DFT results

[LDA] Re3Co3Pt2 (Amm2): magnetic moment = 0.5 μB per atom
[PBE] In4Al4P4Sb3As (R3m), +1% biaxial strain in the (0001) plane: strain perpendicular to the (0001) plane = -0.510 %
[MACE-MPA-0 (machine-learned potential)] Mg2HgZnO4 (P4/mmm), +1% biaxial strain in the (100) plane: volume per atom = 12 Å3/atom
[WC] AlGaB2P4 (P-42m): softest optical mode frequency at q = 0 (negative if unstable) = 145.8 1/cm
[PBE+U] Li4ScCo3O8 (R-3m): formation energy per atom = -2.1 eV per atom
[revPBE+D3(BJ)] aluminium nitride (Fm-3m): volume per atom = 8 Å3/atom [measured: AlN (P63mc): volume 10.43 Å³/atom (diffraction)]
[PBEsol] CdHgSeTe (R3m), on the lattice of MgHgSeTe: avg. NN distance rNN = 2.691 angstrom, mean distance between the cadmium site and the 4 closest atoms = 2.733 angstrom
[PBEsol] NbSnSe4, freestanding sheet: near-Fermi-level density of states (DOS, window half-width ≈ 0.2 eV) = 0.451 states/eV per atom
[r²SCAN] CoPdNi2Si8 (Cm), at 1.5 GPa: longest Si–neighbour distance in the first coordination sphere = 2.936 angstrom, (V − V0)/V0 = -0.886 %
[r²SCAN] K6CSe (P-6m2) (remark: doubtful: it includes the strain energy of another functional's geometry): formation energy per atom = 0.2 eV per atom
[r²SCAN] CoPd (R-3m), at 3 GPa: magnetic moment = 1.1 μB per atom [measured: CoPd (Fm-3m) at ambient pressure: saturation moment per atom 1.16 μB (extrapolated to 0 K and infinite field, magnetic induction)]
[MACE-MPA-0 (machine-learned potential)] CuAu-ordered In0.5Ga0.5Sb: softest optical mode frequency at q = 0 (negative if unstable) = 50.20 1/cm